First-principles data

When Bi2Sc2Se3Te3 (Cm) (at p = 3 GPa) is calculated with PBE+D3(BJ), the cell length a is 14.19 Å, the unit-cell edge length b is 3.814 Å, the lattice parameter c is 9.310 Å, the ρ is 7.430 g/cm3, the mean distance to the closest neighbouring atom is 2.805 Å and the smallest first-neighbour distance of selenium is 2.700 Å.
When MgSiNSb (P3m1) (-1% uniaxial strain along [0001]) is calculated with GW (G0W0 from LDA), the computed band-gap energy is 0.79 eV.
We ran hybrid DFT (HSE06) on an atomically thin sheet of HfSnSeS3 (uniaxial ΔL/L0 = -0.8% along the in-plane direction orthogonal to a shortest lattice vector) and found that its computed minimum direct energy gap is 0.967 eV.
We ran PBE+D3(BJ) on HfSnSSe3 (P3m1) (-1.5% equibiaxial strain in (0001)) and found that its cell length a is 3.686 Å, its lattice parameter c is 12.16 Å, its ρ is 6.572 g/cm3, its mean distance to the closest neighbouring atom is 2.637 Å, its smallest first-neighbour distance of sulfur is 2.541 Å and its d_max from S to its first coordination shell is 2.541 Å.
When Cr2MnB2 (P4/mbm) is calculated with MACE-MPA-0 (machine-learned potential) (remark: not the ground state), the modulus of rigidity (Hill average) is 187.6 GPa, the aggregate Young's modulus Y (VRH) is 455.6 GPa, the elastic stiffness constant C11 is 541.6 GPa, the elastic stiffness constant C12 is 139.9 GPa, the elastic stiffness constant C13 is 177.3 GPa and the elastic stiffness constant C33 is 351.9 GPa.
We ran GFN1-xTB (tight binding) on Ge5C3 (P-43m) (+2% strain applied along the [001] axis) and found that its average volume per atom is 15.4 Å³ per atom.
We ran PET-OMat-S+D3(BJ) (machine-learned potential) on Al2NP (R3m) (-0.75% strain applied along the [0001] axis) and found that its average volume per atom is 14.7 Å³ per atom.
When L12 PtPd3 is calculated with DFT (PBEsol), the average volume per atom is 14.6 Å³ per atom.
When SnGeSe2 (Pmn21) (+2.4% equibiaxial strain in (010)) is calculated with DFT (LDA), the computed minimum direct energy gap is 0.866 eV.
We ran DFT (PBEsol) on IrCu (Cmmm) and found that its average volume per atom is 13.2 Å³ per atom.
We ran SevenNet-0+D3(BJ) (machine-learned potential) on CuInP2Se6 (P-31c) (+1.5% equibiaxial strain in (0001)) and found that its average volume per atom is 22.8 Å³ per atom.
We ran PBE+U on K3MnF6 (P-1) and found that its maximum spin magnetic moment on a single atom is 3.820 Bohr magnetons.
When YScIn2N4 (Cm) ([001], [010] shear strain component = +3%) is calculated with DFT (PBEsol), the strain energy is 3.760 meV atom⁻¹ and the shear stress component is 3.180 GPa.
We ran DFT (r2SCAN) on Ba2PbSnO6 (Fm-3m) (at p = 6 GPa) and found that its cell length a is 8.318 Å, its ρ is 8.038 g/cm3, its mean distance to the closest neighbouring atom is 2.225 Å and its mean Pb-site bond distance (CN = 6) is 2.125 Å.
We ran DFT (LDA) on W3ReSSe7 (P3m1) (remark: doubtful: it includes the strain energy of another functional's geometry) and found that its E_f is -0.49 eV per atom.
We ran DFT (PBE) on NiMn2S4 (Fd-3m) and found that its E_f is -0.61 eV per atom.
When GaHg (P213) is calculated with DFT (PBEsol), the DOS within ~0.2 eV of EF is 0.443 states/eV per atom.
When Y2MgZrO6 (P21/c) is calculated with DFT (PBE) (remark: doubtful), the conduction-band effective mass is 1.26 mₑ.
We ran WC on W3C (Pnma) (remark: doubtful: it includes the strain energy of another functional's geometry) and found that its E_f is 0.09 eV per atom.
We ran DFT (r2SCAN) on LaZrNO2 (Pmma) and found that its conduction-band effective mass is 0.56 mₑ.
When ScInN2 (P4/mmm) (+1.5% strain applied along the [001] axis) is calculated with optB88-vdW, the computed minimum direct energy gap is 0.457 eV.
We ran PBE+U on Ba6Cr2W3O18 (R-3m) and found that its net magnetization is 0.00 μ_B/atom.
When RuB4 (Pnnm) (at p = 4 GPa) is calculated with DFT (PBE), the d_max from Ru to its first coordination shell is 2.346 Å and the ΔV/V0 is -1.517 %.
We ran DFT (r2SCAN) on a sheet of SnPtSSe3 (remark: doubtful) and found that its valence band maximum below the vacuum level is 5.74 eV.
When Ba2PbHfO6 (Fm-3m) (lattice parameters set to Ba2PbTiO6 values) is calculated with hybrid DFT (HSE06), the computed band-gap energy is 4.67 eV.
We ran LAK on Ti6CN5 (P2/m) and found that its computed band-gap energy is 0.00 eV.
When Ga5AlP6 (P3m1) (+0.5% equibiaxial strain in (0001)) is calculated with DFT (PBE) (remark: without LO-TO splitting), the highest-frequency Γ mode without LO–TO splitting is 438 cm-1.
We ran DFT (r2SCAN) on zinc-blende BN (-1.2% strain applied along the [110] axis) and found that its average volume per atom is 5.8 Å³ per atom. In the lab, unstrained BN (F-43m) shows a volume of 5.91 Å³/atom (diffraction).
When alpha-Ti (+0.8% equibiaxial strain in (0001)) is calculated with DFT (PBEsol), the average volume per atom is 16.8 Å³ per atom. In experiments on unstrained Ti (P63/mmc), the volume is 17.66 Å³/atom (diffraction).
We ran DFT (PBEsol) on Hf2TaCN2 (Pm) and found that its E_f is -1.50 eV per atom.
We ran DFT (r2SCAN) on CsCl-type AgZn and found that its DOS within ~0.2 eV of EF is 0.235 states/eV per atom and its average band velocity magnitude at EF is 15.22 10⁵ m/s.
We ran DFT (PBEsol) on Co2GeSi (P21) (+3% equibiaxial strain in (001)) and found that its computed band-gap energy is 0.00 eV.